| compound | symmetry | experiment | functional | Debye temperature from elastic constants [K] |
|---|---|---|---|---|
| ordered Sn0.5Ge0.5S1.5Se0.5 | No. 1 | - | LDA | 207.8 |
| ordered InP0.5As0.5 | No. 115 | - | r2SCAN+D3(BJ) | 276.3 |
| MgZnGe2O6 | R3 | - | r2SCAN+rVV10 | 625.6 |
| chalcopyrite magnesium silicon nitride | - | MgSiN2 (Pna21): Debye temperature 900 K (polycrystal, from elastic constants) | LDA | 830.9 |
| Ge3Sn2SiN8 | Pm | - | PET-OMat-S (machine-learned potential) | 475.5 |
| In3Ga5N8 | Pm | - | GFN1-xTB (tight binding) | 363.3 |
| scandium indium aluminum oxide (ScInAl2O6) | No. 164 | - | PBEsol | 677.3 |
| intermetallic CoFe | No. 221 | - | PBEsol | 505.0 |
| Ge3C | No. 115 | - | LDA | 446.1 |
| bcc Fe | Im-3m | Debye temperature 453 K (calorimetric, fit to whole heat capacity curve) | r2SCAN | 427.9 |
| zinc gallium oxide (Zn3Ga2O6) | No. 160 | - | PBE | 426.2 |